Simulation summary

NiCoB (Ima2), (010) surface plane, film thickness 9.8 Å | DFT-r2SCAN | total magnetic moment per atom 0.51 μ_B/atom
ordered Ge₀.₂₅Si₀.₇₅O₂ (P4̄), Si-site Ga (site 1 of 2), sublattice concentration 1/6 | PBEsol+D3 | total spin magnetic moment of the cell 1 Bohr magnetons | max. atomic spin moment m_s 0.267 Bohr magnetons
ordered CdZnSi₀.₅Ge₀.₅S₄ (C2/m) | DFT-PBE | Hill shear modulus 23.47 GPa | modulus of elasticity (Hill average) 63.36 GPa | highest Γ-point phonon frequency of the simulation cell 393.3 cm-1 | mixing energy relative to CdZnGeS₄ and CdZnSiS₄ in the Imma structure 0.160 meV/atom | Poisson's ratio (Voigt–Reuss–Hill average) 0.350 | longitudinal wave speed c_L in a polycrystal 4.948 km s⁻¹
Ba2LaCu3O6 (P4/mmm), neutral O vacancy (5-fold site), 24-atom cell | AM05 (remark: doubtful) | density of states within about 0.4 eV of the Fermi energy 0.239 states/eV per atom
Pb₂Al₂La (P3̄m1) | DFT-PBE | volume 29.0 Å³ per atom
SnSi₂Ge₃ (I4̄m2), neutral Ge-on-Si antisite, 30-atom cell, chemical potentials of the pure elements | MACE-MPA-0 (machine-learned potential) | E_f -0.12 eV
ordered Ga₀.₅Al₀.₅P₀.₅Sb₀.₅ (R3m) | DFT-PBE | m_h* (harmonic average over directions) 0.158 m_0
MoTaSe₄, atomically thin sheet | DFT-PBEsol (remark: doubtful) | density of states within about 0.4 eV of the Fermi energy 0.519 states/eV per atom
Cd5Zn2S7 (R3m) | DFT-PBEsol | length of lattice vector a 4.017 Å | unit-cell parameter c 69.58 Å
CuAg3O2 (R-3m) | DFT-r2SCAN | average electron effective mass 1.41 m_0
Ag₃Ni (P4/mmm), (110) surface plane, film thickness 4.0 Å | DFT-PBE (remark: doubtful) | density of states within about 0.2 eV of the Fermi energy 1.075 states/eV per atom
AuNi₂Ir (Pmmm), (110) surface plane, film thickness 4.3 Å | PET-OMat-S (machine-learned potential) | surface energy per unit area 1.59 J m-2
Ca2ZrTiO6 (C2/m) | PBE+U | volume 12.5 Å³ per atom
ordered ZnS₀.₅Te₀.₅ (R3m), neutral Te vacancy defect, 28-atom cell, chemical potentials of the pure elements | DFT-PBEsol | E_f 1.83 eV
TaZrC₂ (P4/mmm), (110) surface plane, film thickness 4.6 Å | DFT (LDA) | work function 3.44 eV
Hf₂Al₄C₅ (C2/m) | LAK | density of states within about 0.4 eV of the Fermi energy 0.128 states/eV per atom
sulvanite copper niobium selenide, Nb-site Hf, sublattice concentration 1/4 | DFT-r2SCAN | calculated largest E_g near the Fermi energy 1.527 eV | calculated gap between the highest occupied and lowest unoccupied levels 0.000 eV; vs observed: undoped Cu3NbSe4 (P-43m): band gap = 2.17 eV (powder, diffuse reflectance edge)
ordered RuNiSn₀.₅Ge₀.₅Si (Pm) | DFT-PBE | Hill shear modulus 75.96 GPa | modulus of elasticity (Hill average) 196.1 GPa | highest Γ-point phonon frequency of the simulation cell 432.8 cm-1
ordered AlAs₀.₂₅P₀.₇₅ (P4̄3m), neutral As-on-Al antisite, 32-atom cell, chemical potentials of the pure elements | SCAN (remark: doubtful: it includes the strain energy of another functional's geometry) | E_f 2.90 eV
ordered CdS₀.₆Se₀.₂Te₀.₂ (Cm), neutral Cd vacancy defect (site 4 of 5), 30-atom supercell | DFT-PBEsol | calculated largest E_g near the Fermi energy 0.595 eV | calculated gap between the highest occupied and lowest unoccupied levels 0.000 eV
ordered Mg₀.₅Zn₀.₅GeO₃ (R3) | AM05 | m_h* (harmonic average over directions) 2.563 m_0
tetrataenite (FeNi), neutral B in an interstitial position, 32-atom supercell | DFT-PBEsol | density of states within about 0.4 eV of the Fermi energy 0.825 states/eV per atom | spin polarization near the Fermi level -28.61 % | total spin magnetic moment of the cell 48.88 Bohr magnetons | max. atomic spin moment m_s 2.553 Bohr magnetons
Ag3AsO4 (P-43n) | DFT-PBEsol | volume 14.1 Å³ per atom; vs observed: volume = 14.31 Å³/atom (diffraction)
AuPd (R3̄m), +0.8% biaxial strain in the (0001) plane ({111} of the parent cubic lattice) | DFT-r2SCAN | density of states within about 0.4 eV of the Fermi energy 0.589 states/eV per atom